{"formula": "Cr2F3Cl3", "case": "two-dimensional structure, uniaxial strain εyy = +1.6%, y in-plane and ⊥ shortest lattice vector", "xc": "DFT-PBE", "highest spin magnetic moment among all atomic sites [μ_B]": 3.046}
{"formula": "manganese monoxide", "sg": "I-4m2", "case": "(001) in-plane biaxial strain of +0.75%", "xc": "DFT (LDA)", "highest spin magnetic moment among all atomic sites [μ_B]": 3.321, "elastic strain energy [meV/atom]": 0.523, "mean in-plane normal stress in the tension-positive convention [GPa]": 1.020, "experiment": "unstrained MnO (rock-salt, Fm-3m): ordered moment = 4.7 μB (for Mn)"}
{"formula": "BaMnSb2", "sg": "I4/mmm", "case": "+1.5% uniaxial strain along [110], other dimensions held", "xc": "DFT-r2SCAN", "highest spin magnetic moment among all atomic sites [μ_B]": 4.169, "elastic strain energy [meV/atom]": 1.517, "uniaxial stress (tension positive) [GPa]": 1.101, "experiment": "BaMnSb2 (I4/mmm): ordered moment = 3.95 μB (for Mn, at 4 K, by neutron diffraction, on a single crystal)"}
{"formula": "VWO5", "sg": "Pnma", "xc": "DFT-r2SCAN", "highest spin magnetic moment among all atomic sites [μ_B]": 0.700}